DFT results

GeSiCSn (I212121), [010] axis strained by +2%, remaining dimensions unchanged
functional: PBEsol
remark: doubtful
reciprocal of the direction-averaged inverse hole effective mass: 0.476 mₑ

SrHfN2O8 (P-3)
functional: HSE06
remark: doubtful
effective mass of electrons: 3.58 mₑ

C3H12TlN (R3m), at 3 GPa
functional: SCAN+rVV10
remark: doubtful
reciprocal of the direction-averaged inverse hole effective mass: 0.918 mₑ

Au2In3Sb2 (Fmm2)
functional: PBEsol
average DOS within approximately ±0.2 eV of the Fermi level: 0.431 states/eV per atom

beta-MoGe2 (I4/mmm)
functional: GW (G₀W₀@PBEsol)
average DOS within approximately ±0.2 eV of the Fermi level: 0.226 states/eV per atom
mean carrier speed at the Fermi energy: 4.270 10⁵ m/s

Zr12AlSi5C6 (P-62m)
functional: OFR2
remark: doubtful: it includes the strain energy of another functional's geometry
E_f: -0.85 eV/atom

V4TiC5 (R-3m), +2% isotropic strain within the (0001) plane
functional: r2SCAN
average DOS within approximately ±0.2 eV of the Fermi level: 0.394 states/eV per atom
strain energy: 14.84 meV/atom
direction-averaged in-plane stress σ_ip (positive for tension): 12.58 GPa

YTi2N3 (I4/mmm), +2% (001) biaxial strain, out-of-plane dimension fixed
functional: r2SCAN
strain energy: 13.92 meV/atom
direction-averaged in-plane stress σ_ip (positive for tension): 9.714 GPa

Hf2Mn4Al3 (P-3m1), spins ferromagnetic
functional: PBEsol
average DOS within approximately ±0.4 eV of the Fermi level: 0.761 states/eV per atom
spin polarisation near the Fermi level: -56.55 %
maximum local spin moment: 1.407 μ_B

LaCuSb2O7Cl (P4/mmm)
functional: MS0
net magnetization: 0.00 μ_B/atom

Zn4HgSeTe4 (P1), +2.4% isotropic strain within the (001) plane
functional: vdW-DF-cx
reciprocal of the direction-averaged inverse hole effective mass: 0.135 mₑ

RaSrCaFeO6 (F-43m)
functional: PBEsol
remark: without LO-TO splitting
highest phonon wavenumber at q = 0 (without LO–TO splitting): 707 cm^-1

NbSn2S3Se3 (R3)
functional: LDA
remark: doubtful: the average over energy may be far from the value at the Fermi level itself, and can even change the other way
average DOS within approximately ±0.2 eV of the Fermi level: 0.238 states/eV per atom

anti-K2NiF4-type Ca4Bi2O
functional: r2SCAN
effective mass of electrons: 0.24 mₑ

Bi4Te4SeS (P2/m), -2.25% uniaxial strain along [010]
functional: HSE06+D3
calculated band gap: 0.79 eV

Zr4N3 (C2/m)
functional: HISS
calculated band gap: 0.00 eV

K5AgAs2 (R-3m)
functional: r2SCAN
calculated minimum direct band gap: 1.282 eV

manganese sulfate (Cmcm), -2.4% isotropic strain within the (001) plane
functional: r2SCAN
lowest q = 0 optical phonon frequency ν_opt (minus sign if imaginary): 53.64 cm^-1

Ti5RuFe4 (P4/mmm)
functional: SCAN
average DOS within approximately ±0.2 eV of the Fermi level: 0.188 states/eV per atom

Zn4S2SeTe (P4/mmm)
functional: r2SCAN
R(589 nm): 30.85 %
n at 589 nm: 3.482
optical constant k at λ = 589 nm: 0.231
n at 193 nm: 1.496
optical constant k at λ = 193 nm: 2.215

Bi2In2Te3S3 (Pm)
functional: HSE06+D3
lattice constant a: 7.221 angstrom
cell length b: 4.049 angstrom
unit-cell edge length c: 10.08 angstrom
ρ: 6.432 g cm⁻³
mean distance to the closest neighbouring atom: 2.734 angstrom
cell angle beta (conventional cell): 99.27 deg

SrBi2O4 (R-3m)
functional: r2SCAN+D3(BJ)
average volume per atom: 19.2 Å^3/atom

ZnAs2 (Pna21)
functional: PBEsol
average volume per atom: 23.1 Å^3/atom
expt.: ZnAs2 (P21/c): volume = 23.29 Å³/atom (diffraction)

HfO2 (Pmn21)
functional: MVS
remark: doubtful
effective mass of electrons: 1.12 mₑ